{"compound": "Zn5SeTe4", "space_group": "R3m, No. 160", "method": "r2SCAN", "lattice parameter a [angstrom]": 4.265, "lattice parameter c [angstrom]": 52.15, "calculated density [g/cc]": 5.556, "average nearest-neighbor distance [angstrom]": 2.586, "minimum nearest-neighbour distance [angstrom]": 2.457}
{"compound": "Ge4S7Se", "space_group": "P3m1, No. 156", "method": "LDA", "computed E_LUMO − E_HOMO [eV]": 0.000}
{"compound": "GaSe", "system": "Sn-for-Ga substitution (SnGa) in a sheet, 1 in 18", "method": "PBEsol+D3", "remark": "doubtful: the moment doesn't fit the electron count, so bands are partly filled on this k-mesh", "M_tot per cell [μ_B]": 0.500, "largest on-site spin moment [μ_B]": 0.055}
{"compound": "W3MoS8", "space_group": "Pmm2", "system": "Fe substituting for W (site 2 of 3), 1 in 6", "method": "PET-OMat-S+D3(BJ) (machine-learned potential)", "ΔE_sub [eV]": 2.29}
{"compound": "BaSrF4(11-20) surface", "space_group": "R-3m, No. 166", "system": "8.6 Å film", "method": "PBEsol", "ionization potential (IP) [eV]": 6.49}
{"compound": "SnGeSi2O8", "space_group": "C2/m, No. 12", "system": "neutral Si monovacancy (VSi), 36-atom cell, from the pure elements", "method": "PBEsol", "defect formation energy [eV]": 13.68}
{"compound": "SiGe5N8", "space_group": "Pm", "system": "neutral Ge vacancy (site 1 of 5), 28-atom cell, from the pure elements", "method": "r2SCAN", "defect formation energy [eV]": 9.01}
{"compound": "WSeS", "space_group": "P-6m2, No. 187", "method": "PBE+D3(BJ)", "lattice parameter a [angstrom]": 3.214, "lattice parameter c [angstrom]": 24.93}
{"compound": "Ni2CuZn3(110) surface", "space_group": "P4/mmm, No. 123", "system": "7.6 Å film", "method": "PW91", "remark": "doubtful", "average DOS within approximately ±0.2 eV of the Fermi level [states/eV per atom]": 0.370}
{"compound": "Si2GeN4(010) surface", "space_group": "P21/m, No. 11", "system": "4.4 Å film", "method": "revPBE", "ionization potential (IP) [eV]": 5.59}
{"compound": "C", "space_group": "R-3m", "system": "sheet, 5 layers", "method": "rev-vdW-DF2", "work function Φ [eV]": 4.46, "experimental value": "C (graphene, P63/mmc): work function = 4.6 eV (monolayer)"}
{"compound": "TiSnSi8C10", "space_group": "R3m, No. 160", "method": "r2SCAN+rVV10+SOC", "V/N [Å^3/atom]": 11.1}
{"compound": "GaAlN2", "space_group": "Cm, No. 8", "system": "Ge-for-Ga substitution (GeGa) (site 1 of 3), 1 in 9", "method": "r2SCAN", "lattice parameter a [angstrom]": 11.60, "unit-cell parameter b [angstrom]": 3.153, "lattice parameter c [angstrom]": 7.482, "⟨d⟩ from the doped site to its 4 NNs [angstrom]": 1.905, "lattice volume change on a per-atom basis [%]": 1.093}
{"compound": "SbPO4(010) surface", "space_group": "P21/m, No. 11", "system": "7.3 Å film", "method": "r2SCAN", "remark": "doubtful: it includes the strain energy of another functional's geometry", "specific surface energy [J m⁻²]": 0.13}
{"compound": "Ta2NbP3", "system": "(10-10) film, about 10 Å thick ({11-20} on the underlying hexagonal axes)", "method": "r2SCAN+rVV10", "average DOS within approximately ±0.2 eV of the Fermi level [states/eV per atom]": 0.390}
{"compound": "PdAs2(001) surface", "space_group": "Pa-3, No. 205", "system": "6.0 Å film", "method": "optB88-vdW", "ionization potential (IP) [eV]": 4.97}